MgGe2VO6 in R-3, rhombohedral by r2SCAN+U → atomic volume 9.9 Å³/atom
Zn3TeS2 in P3_1, trigonal by DD-RSH-CAM with spin-orbit coupling → theoretical bandgap energy 2.84 eV
MgAgLaSe3 in P-1, triclinic by r2SCAN+rVV10 → calculated density 6.02 g cm⁻³, energy above the convex hull of competing phases 45 meV per atom, cohesive energy 4.35 eV/atom, DOS at the Fermi level 0.02 per eV per atom
MoLa3O6 in P-1, triclinic by r2SCAN → theoretical bandgap energy 1.42 eV
GaMn3O6 in Ia-3, cubic by r2SCAN+U → modulus of rigidity 87 GPa, modulus of elasticity in tension 226 GPa
gallium sesquitelluride (Ga2Te3) in C2/m, monoclinic, NSP calculation by r2SCAN+rVV10 → calculated density 5.41 g cm⁻³, cohesive energy 3.05 eV/atom, DOS at the Fermi level 0.138 per eV per atom [observed: Ga2Te3 (F-43m): cohesive energy 3.04 eV per atom (heats of formation); Ga2Te3 (sphalerite, F-43m): density 5.75 g/cm³]
Ga2NbTiHf2 in P4_2/mmc, tetragonal by r2SCAN → modulus of rigidity 63 GPa, modulus of elasticity in tension 164 GPa
KNaMn4As2Te2 in Amm2, (001) surface by r2SCAN+rVV10 (remark: may be polar) → E_surf 0.33 J m-2
K14AgBiO20P4 (120) surface in P1, triclinic by r2SCAN (remark: may be polar) → E_surf 0.36 J m-2
AlMgPO in Pnma, orthorhombic by r2SCAN+rVV10 → atomic volume 15.0 Å³/atom
CoFe4B3 (001) surface in I4/mcm, tetragonal, alt. termination by PBEsol → E_surf 3.18 J m-2
phosphorus(V) bromide (PBr5) in P4/nmm, tetragonal by the RPA on formation and cohesion (on r2SCAN's orbitals) → RPA-calculated E_form -0.31 eV/atom, RPA cohesive energy 1.84 eV/atom [observed: PBr5 (Pbcm): formation enthalpy -64.5 kcal/mol, or -0.466 eV/atom (298 K)]
Be2(BO3)(NO3) in P21 by r2SCAN → modulus of rigidity 33 GPa, modulus of elasticity in tension 85 GPa
LiSi2N3 in Cc, monoclinic by HSE06 → theoretical bandgap energy 4.39 eV [observed: LiSi2N3 (Cmc21): band gap 6.4 eV (powder)]
Be2MgH6 in P2_1/c, monoclinic by r2SCAN → total releasable H2 content by weight 12.50 %
Al3CdSb5 in P2_1, monoclinic by r2SCAN → theoretical bandgap energy 1.10 eV
V3As2Se3 in P-1 by r2SCAN+rVV10 → calculated density 6.08 g cm⁻³, energy above the convex hull of competing phases 77 meV per atom, cohesive energy 4.38 eV/atom, DOS at the Fermi level 0.21 per eV per atom
Ta2Se5 in C2/m, monoclinic by r2SCAN+rVV10 → atomic volume 21.6 Å³/atom
InTaO2 in R-3 by r2SCAN (remark: the magnetic order is undecided) → largest local moment 0.11 μ_B, saturation magnetisation μ_0M_s 0.06 T, magnitude of the spin polarisation P at the Fermi energy 75 %
TcNbTi2 in Fm-3m, cubic by r2SCAN (remark: the magnetic order is undecided) → magnetization M 0.40 Bohr magnetons per atom
rubidium auride oxide (Rb3AuO) in P6_3/mmc, hexagonal by r2SCAN → atomic volume 33.4 Å³/atom [observed: Rb3AuO (Pm-3m): volume 33.29 Å³/atom (diffraction)]
BiCu in P-3, trigonal by optB86b-vdW → calculated density 9.67 g cm⁻³, energy above the convex hull of competing phases 72 meV per atom, DOS at the Fermi level 0.30 per eV per atom
BiRuO4 in Fdd2 by r2SCAN → maximum spin polarization of the current over all directions 24 %, maximum altermagnetic splitting ΔE_max 0.35 eV, average altermagnetic spin splitting 0.096 eV, stabilization energy of the best altermagnetic state over the best non-altermagnetic state 36.8 meV per magnetic atom
cristobalite-type BAsO4 in I-4 by r2SCAN → magnetization M 0.00 Bohr magnetons per atom
MnFeSnSe3 in C2/m by r2SCAN+rVV10 → formation enthalpy -0.50 eV/atom
GaMoLa in Imma, orthorhombic by r2SCAN → calculated density 8.01 g cm⁻³, energy above the convex hull of competing phases 236 meV per atom, cohesive energy 4.36 eV/atom, DOS at the Fermi level 0.68 per eV per atom
Pt5Sr3Ba in Amm2, orthorhombic by r2SCAN → calculated density 9.90 g cm⁻³, energy above the convex hull of competing phases 40 meV per atom, cohesive energy 4.86 eV/atom, DOS at the Fermi level 0.36 per eV per atom
Ti3Si in P42/n by r2SCAN → magnetization M 0.00 Bohr magnetons per atom
Rh2GeS5 in Pnnm, orthorhombic by r2SCAN+rVV10 → calculated density 5.11 g cm⁻³, energy above the convex hull of competing phases 160 meV per atom, cohesive energy 4.28 eV/atom, DOS at the Fermi level 0.60 per eV per atom
MoPO4 in P-1, triclinic by r2SCAN+U → compression modulus 108 GPa
In7Si in P2_1/m, monoclinic by r2SCAN → calculated density 6.57 g cm⁻³, cohesive energy 2.68 eV/atom, DOS at the Fermi level 0.34 per eV per atom
Ni3GdO6 in C2/m, monoclinic by r2SCAN+U → calculated density 6.15 g cm⁻³, energy above the convex hull of competing phases 94 meV per atom